{"compound": "Cr3Si-type Nb3Al(210)", "method": "r2SCAN+rVV10", "WF [eV]": 4.19}
{"compound": "garnet-type Ca3In2Ge3O12", "system": "start: r²SCAN", "method": "G₀W₀@r2SCAN", "minimum direct gap from r²SCAN-based G₀W₀ [eV]": 5.44, "energy of the minimum direct gap above Eg in r²SCAN-based G₀W₀ [eV]": 0.00}
{"compound": "K5AuAs2", "space_group": "P6_3/mmc", "method": "r2SCAN+rVV10", "cell volume per atom [A^3/atom]": 33.5, "observed": "volume = 34.15 Å³/atom (diffraction)"}
{"compound": "HfZrAs", "space_group": "Pnma", "method": "DFT (r2SCAN)", "degree of elongation of the equilibrium particle shape": 1.08, "particle flatness (Wulff model)": 1.05, "percentage of total facet area from the dominant form in the equilibrium morphology [%]": 32, "mean specific surface energy of the Wulff polyhedron [J m⁻²]": 1.707, "formation energy of a 5 nm nanoparticle [eV/atom]": -0.718, "sphericity of the equilibrium crystal shape": 0.95}
{"compound": "Ta2MnAl3", "space_group": "P6_3/mmc", "method": "r2SCAN+rVV10", "max. atomic moment [μ_B]": 2.94, "μ0M [T]": 0.00, "Fermi-level spin polarization magnitude [%]": 0.00, "FM stabilisation energy against the most favourable competing order [meV per magnetic atom]": -163}
{"compound": "CaGd2O4", "space_group": "Pnma", "method": "DFT (r2SCAN)", "lowest E_f (antisite pair) [eV]": 0.21}
{"compound": "Mo2RuB2", "space_group": "P4/mbm", "method": "DFT (r2SCAN)", "cell volume per atom [A^3/atom]": 11.1}
{"compound": "RbPrCdTe3", "space_group": "Cmcm", "method": "G₀W₀@r2SCAN", "remark": "4f levels left out", "calculated fundamental band gap from G₀W₀ [eV]": 2.80}
{"compound": "LaTe3", "space_group": "Cmcm", "method": "rev-vdW-DF2", "formation energy from the elements [eV/atom]": -1.10}
{"compound": "PbS3", "space_group": "P21/m", "method": "G₀W₀@r2SCAN", "calculated fundamental band gap from G₀W₀ [eV]": 0.83}
{"compound": "Al32AsN31(110)", "space_group": "P-43m", "method": "DFT (r2SCAN)", "surface energy γ [J m⁻²]": 2.17}
{"compound": "Cd5SeS4", "space_group": "R3m", "system": "Sn_S center", "method": "the study of a defect (r2SCAN+rVV10, against HSE06's band edges)", "defect formation energy E_f (EF at midgap, most favorable chemical potentials) [eV]": 2.26}
{"compound": "NdSbO4(010)", "space_group": "C2/c", "method": "DFT (r2SCAN)", "surface energy γ [J m⁻²]": 0.95}
{"compound": "N2S3O", "space_group": "Cc", "system": "(131) surface", "method": "r2SCAN+rVV10", "surface energy γ [J m⁻²]": 0.19}
{"compound": "As2Se3", "space_group": "R-3m", "system": "start: HSE06", "method": "GW (G₀W₀@HSE06)", "calculated energy gap [eV]": 0.59, "observed": "As2Se3 (amorphous): optical gap = 1.8 eV (approximate)"}
{"compound": "Li2BaMnV2O8", "space_group": "P-3", "method": "r2SCAN+U", "formation energy from the elements [eV/atom]": -2.63}
{"compound": "RbLiSe2O7", "space_group": "P-1", "method": "DD-r2SCANH with spin-orbit coupling", "calculated energy gap [eV]": 7.97}
{"compound": "InGeTe", "space_group": "R-3m", "method": "r2SCANh", "calculated energy gap [eV]": 0.12}
{"compound": "SrCu2SnSe4", "space_group": "I-4", "method": "derived from HSE06, and from the study of doping limits (r2SCAN, against HSE06's band edges)", "doping-limit window width [eV]": -0.99}
{"compound": "NaGaO2", "space_group": "Pna21", "method": "hybrid DFT (HSE06)", "calculated Eg^dir [eV]": 4.65, "calculated energy gap including spin-orbit interaction [eV]": 4.65, "density [g/cc]": 3.91, "energy relative to the most stable decomposition products [meV atom⁻¹]": -136, "observed": "density = 3.91 g/cm³ (β-NaFeO2 type)"}
{"compound": "LaCuTeS", "space_group": "P21/c", "method": "DD-r2SCANH with spin-orbit coupling", "DD-r²SCANH direct–fundamental gap difference Eg,dir − Eg [eV]": 0.00}
{"compound": "CoGe15Te8Se8", "space_group": "P1", "method": "DFT (r2SCAN)", "cell volume per atom [A^3/atom]": 25.9}
{"compound": "BaBi2Nb2O9", "space_group": "Fmm2", "method": "hybrid DFT (HSE06)", "net magnetization [Bohr magnetons per atom]": 0.00}
{"compound": "Ti3GeN2(10-10)", "space_group": "P6_3/mmc", "method": "RPBE", "remark": "on (10−10), O next to Ti, H to Ge and Ti", "RPBE activation energy for H2O dissociation from the gas phase [eV]": 0.23, "activation barrier Ea for H2O(ads) dissociation calculated with the RPBE functional [eV]": 0.67, "RPBE transition-state energy for H2O dissociation [eV]": 0.23}